Computed values

cubic Ba<sub>2</sub>BiO<sub>6</sub>Sb, uniaxially strained by -2% along [111] / SevenNet-0 (machine-learned potential) / volume: 16.2 Å³/atom; vs experimental value: unstrained Ba2BiO6Sb (Fm-3m): volume 15.79 Å³/atom (diffraction)
LuNi<sub>5</sub> (P6/mmm) / DFT (PBE) / volume: 13.4 Å³/atom; vs experimental value: volume 13.39 Å³/atom (diffraction)
ordered Sn<sub>0.5</sub>Ge<sub>0.5</sub>S (P2<sub>1</sub>/m) / rev-vdW-DF2 / volume: 22.9 Å³/atom
In5PAs4 (I-4m2), -1.5% uniaxial strain along [110] / DFT (LDA) / volume: 27.0 Å³/atom
SbGaN2 (P3m1) / vdW-DF2 / volume: 18.0 Å³/atom
BaMnO<sub>3</sub> (P6<sub>3</sub>mc), non-spin-polarized / DFT (PBEsol) / volume: 12.8 Å³/atom; vs experimental value: BaMnO3 (P63/mmc): volume 13.03 Å³/atom (diffraction)
GeTe (P6<sub>3</sub>/mmc) / DFT (PBE) / volume: 27.8 Å³/atom; vs experimental value: GeTe (Fm-3m): volume 27.27 Å³/atom (diffraction)
AsTi (Fm-3m) / PET-OMat-S (machine-learned potential) / volume: 17.5 Å³/atom
BVO4 (I-4), at 4 GPa / PET-OMat-S (machine-learned potential) / volume: 12.4 Å³/atom
AgAsCa (P6<sub>3</sub>/mmc) / PBE+D3(BJ) / volume: 21.6 Å³/atom; vs experimental value: AgAsCa (P-62m): volume 21.32 Å³/atom (diffraction)
Mg3Zn2O5 (R-3m), +3% uniaxial strain along [0001] / DFT (PBEsol) / volume: 9.7 Å³/atom
cubic Cs<sub>3</sub>Sb / PET-OMAD-S (machine-learned potential) / volume: 45.8 Å³/atom
Ge<sub>2</sub>TiV (Pmm2) / DFT (r2SCAN) / volume: 15.1 Å³/atom
ordered Ga<sub>0.5</sub>Al<sub>0.5</sub>Sb (P-4m2) / PBEsol+D3(BJ) / volume: 28.5 Å³/atom
AlP<sub>2</sub>Sc (P3m1), at 2 GPa / DFT (LDA) / volume: 21.8 Å³/atom
ordered PbTi<sub>0.5</sub>Hf<sub>0.5</sub>O<sub>3</sub> (Amm2), at 6 GPa / MACE-MPA-0+D3(BJ) (machine-learned potential) / volume: 13.0 Å³/atom
NbSi3C2Ge2 (P3m1) / PET-OMat-S (machine-learned potential) / volume: 14.8 Å³/atom
Al4PN3 (Cm) / DFT (r2SCAN) / volume: 12.6 Å³/atom
O<sub>5</sub>TiW (I4mm), at 8 GPa / DFT (PBE) / volume: 16.7 Å³/atom
SrLaGaO4 (I4mm), +0.5% biaxial strain in the (110) plane / DFT (PBEsol) / volume: 13.2 Å³/atom
tetragonal LaNbO<sub>4</sub>, at 3 GPa / DFT (PBE) / volume: 14.1 Å³/atom; vs experimental value: LaNbO4 (C2/c) at ambient pressure: volume 13.95 Å³/atom (diffraction)
GeMoSi<sub>5</sub>W<sub>2</sub> (Cm) / MACE-MPA-0 (machine-learned potential) / volume: 13.8 Å³/atom
Ca2AuInO4 (P4/mmm) / MACE-MPA-0 (machine-learned potential) / volume: 14.5 Å³/atom
ordered RbCl<sub>0.6</sub>Br<sub>0.4</sub> (Immm) / optB88-vdW / volume: 37.3 Å³/atom